First-principles data

Compound & Symmetry & Case & Functional & Remark & Calculated E_g^dir [eV] & experimental value \\
\hline
zinc-blende CdTe & F-43m & +2.4% uniaxial strain along [111], other dimensions held & LDA & - & 0.297 & unstrained CdTe (F-43m): band gap 1.45 eV (bulk) \\
TlScS₂ & P6₃/mmc & (101̄0) plane strained biaxially by +2%, remaining dimensions unchanged & r²SCAN & - & 2.083 & - \\
SnPbLa₂O₆ & R3̄ & - & HSE & - & 4.022 & - \\
cubic perovskite cesium lead triiodide & - & - & GW (G0W0 from PBE) & - & 2.250 & - \\
h-BN & P63/mmc & +1.5% biaxial strain in the (0001) plane & GGA-PBE & - & 3.429 & BN (hexagonal (h-BN), P63/mmc): smallest direct gap 6.45 eV (film, doped, 300 K, photocurrent excitation spectroscopy) \\
CsCl-type cesium bromide & Pm3̄m & - & GW (G0W0 from PBE) & - & 6.596 & band gap 7.3 eV \\
Al₂YInN₄ & P4̄2m & +1.5% equibiaxial strain in (110) & GGA-PBE & - & 1.699 & - \\
W4SeTe7 & P3m1 & -2% biaxial strain in the (0001) plane & HSE06@PBE & - & 1.443 & - \\
ordered WSe₁.₅Te₀.₅ & - & isolated sheet, uniaxially strained in-plane by -1.5%, normal to a shortest lattice vector & HSE06@PBE & - & 1.995 & - \\
AlGa₆P₂As₅ & R3m & -1% strain applied along the [0001] axis & r²SCAN & - & 1.272 & - \\
CaMg₄O₅ & Immm & - & PBE+D3 & - & 4.178 & - \\
BaHgF2Cl2 & R-3m & - & PBE+D3(BJ) & - & 2.314 & - \\
ordered Sn₀.₅Ge₀.₂₅Si₀.₂₅O₂ & Pm & (001) plane strained biaxially by +1.5%, remaining dimensions unchanged & HSE06@PBE & - & 2.955 & - \\
lutetium tantalate & P4̄m2 & - & HSE06@PBE & - & 5.204 & - \\
CdPb₃Te₄ & Imma & -2.4% equibiaxial strain in (100) & B3LYP & - & 1.534 & - \\
HfSi₂O₆ & C222 & - & mBJ & - & 7.779 & - \\
orthorhombic BaI2 & Pnma & +3% biaxial strain in the (001) plane & PBE0@PBE & - & 5.259 & - \\
barium selenide & Fm3̄m & with the lattice vectors of BaS & PW91 & - & 2.010 & unstrained BaSe (NaCl type, Fm-3m): smallest direct gap 3.66 eV (single crystal, 2 K, direct gap at X point) \\
ScCu2InO4 & P-3m1 & - & GGA-PBEsol & - & 1.253 & - \\
ordered Zr₁.₅Ti₀.₅O₃Se & Pm & external pressure of 6 GPa & LDA & - & 0.979 & - \\
In₂GeSiO₇ & Cm & - & LDA & - & 2.343 & - \\
wurtzite aluminum nitride & - & +3% uniaxial deformation along [112̄0], cell otherwise fixed & revPBE+D3(BJ) & - & 4.131 & unstrained AlN (wurtzite, P63mc): band gap 5.9 eV (300 K) \\
Pb₂TiS₆ & P3̄m1 & - & PBE+D3(BJ) & doubtful: the gap is so narrow that the bands may be crossed or inverted & 0.333 & - \\
zinc-blende SiGe & F-43m & - & HSE & - & 2.193 & - \\